Simulation summary

## ZnGa2SnAs4 [I-42m], lattice parameters set to CdGa2SnAs4 values
EV93 results
theoretical band gap Eg: 0.31 eV

## Ta3NbV2C6 [P3m1]
r2SCAN meta-GGA results
theoretical band gap Eg: 0.00 eV

## CdMg4SSe4 [I-4m2]
HSE06 hybrid DFT results
theoretical band gap Eg: 3.02 eV

## anatase TiO2 [I41/amd]
HSE06 hybrid DFT results
theoretical band gap Eg: 3.62 eV
measured: band gap = 3.2 eV (anatase)

## In2Ga2PSb3 [P3m1]
r²SCANh results
theoretical band gap Eg: 0.35 eV

## MgAl2SnO6 [R3], +0.5% biaxial strain in the (0001) plane
PBE0-1/3 results
theoretical band gap Eg: 6.66 eV

## Mo3HfCN3 [P4mm], lattice parameters set to Ti3HfCN3 values
HISS results
theoretical band gap Eg: 0.00 eV

## galena (PbS)
HSE06 hybrid DFT results
theoretical band gap Eg: 0.86 eV
measured: band gap = 0.42 eV (300 K)

## PdSn [P213]
HSE06 hybrid DFT results
theoretical band gap Eg: 0.00 eV
measured: PdSn (B31, Pnma): band gap = 0 eV (a metal, no gap)

## BeZnS2 [P3m1]
DFT (PBEsol) results
theoretical band gap Eg: 2.94 eV

## YHfGa6 [P4/mmm]
HSE06 hybrid DFT results
theoretical band gap Eg: 0.00 eV

## β-Y2Si2O7, (100) in-plane biaxial strain of +1.5%
vdW-DF3-opt2 results
theoretical band gap Eg: 4.70 eV